Calculated properties

Measurements on BaSi2 (P-3m1) find a volume of 25.20 Å³/atom (diffraction).
Task: estimate the r2SCAN result for cubic BaSi2.
Answer: volume 25.5 Å³ per atom

Task: estimate the r2SCAN result for CsYSiO4 (space group P2_1/m).
Answer: shortest Si–O bond length 1.62 Å, shortest Y–O bond length 2.27 Å and shortest Cs–O bond length 2.94 Å